Computed values

the (100) GeSiO4 surface (Pmn21, No. 31) (4.2 Å thin film) was studied in PBEsol, where its IP equals 7.3 eV.
The N_C defect in Si7C (P-43m, No. 215) (1 of 4 replaced) was studied in PBE, where its substitution energy E_sub equals -0.1 eV.
The Vac_O^{0} defect (3-fold site) in Bi13O20 (I23, No. 197) (33-atom supercell, Bi-rich conditions) was studied in r²SCAN, where its formation energy equals 0.6 eV.
The Ti_Mo defect in NbMoN2 (P-6m2, No. 187) (1 of 9 replaced) was studied in MACE-MPA-0 (machine-learned potential), where its substitution energy E_sub equals -3.4 eV.
Within PBEsol, the (10-11) HfZr4Se10 surface (R-3m, No. 166) (8.5 Å thin film) is found to have an IP of 5.5 eV.
Within r²SCAN+D4, a neutral Br vacancy in CdSbS2Br (C2/m) (30-atom cell, from the pure elements) is found to have a formation energy of 3.1 eV.
The (100) surface of TiMoSi2 (Pmn21) (5.9 Å film) was studied in WC, where its electron work function equals 4.3 eV.
Within MACE-MPA-0 (machine-learned potential), the (11-20) Ag2Cu2Al surface (R3m, No. 160) (5.6 Å thin film) is found to have a γ_surf of 0.9 J m⁻².
AlB3SbAs3 (R3m, No. 160) was studied in PBE (remark: doubtful: it includes the strain energy of another functional's geometry), where its ΔE_mix vs. P-43m AlB3Sb4 and P-43m AlB3As4 equals 36.25 meV per atom.
The (111) surface of Co (Fm-3m) (10.0 Å film) was studied in PBEsol, where its density of states N(E) averaged over approximately E_F ± 0.2 eV equals 1.119 states/eV per atom, its near-E_F spin polarization equals -71.93 % and its largest on-site spin moment equals 1.756 μ_B.
Within HSEsol, wurtzite InAs (P63mc) (under -2% of biaxial strain in the (0001) plane) is found to have a calculated largest eigenvalue gap in the neighborhood of the Fermi level of 0.511 eV and a calculated energy gap between occupied and unoccupied states of 0.511 eV. In experiments on InAs (wurtzite, P63mc), the band gap is 0.48 eV (nanostructure, 10 K, polarized photocurrent spectroscopy).
Within PBEsol+D3, Bi substituting for Se (site 2 of 2) in Al4TeSe2S (P3m1) (1 in 8) (remark: doubtful) is found to have a total spin magnetic moment of the cell of 0.394 μ_B and a largest on-site spin moment of 0.190 μ_B.
The Zn_Al defect in wurtzite aluminum arsenide (25% Zn doping) was studied in r²SCAN, where its calculated largest eigenvalue gap in the neighborhood of the Fermi level equals 1.395 eV and its calculated energy gap between occupied and unoccupied states equals 0.000 eV. Experiment gives undoped AlAs (zinc blende, F-43m) a band gap of 2.15 eV (300 K, indirect).
The Sn_As defect in InGaAsSb (R3m, No. 160) (+1.5% biaxial strain in the (0001) plane (indexed on the ordered cell), 1 in 7) was studied in PET-MAD-S 1.6 (machine-learned potential), where its substitution energy E_sub equals 0.7 eV.
Within PET-OMAD-S (machine-learned potential), SnPbSi2Ge4 (I-4) is found to have a mean atomic volume of 25 Å3/atom.
Within HSE06, the (110) surface of rock-salt BaTe (Fm-3m) (7.5 Å film) is found to have an IP of 4.0 eV. In the lab, BaTe (cubic, Fm-3m) shows an ionisation energy of 4.8 eV (298 K, photoelectric threshold).